chalcopyrite AgInSe2 in I-42d, +0.5% isotropic strain within the (110) plane by r2SCANh => cell volume per atom 28.1 Å^3/atom; vs experiment: unstrained AgInSe2 (I-42d): volume 27.00 Å³/atom (diffraction)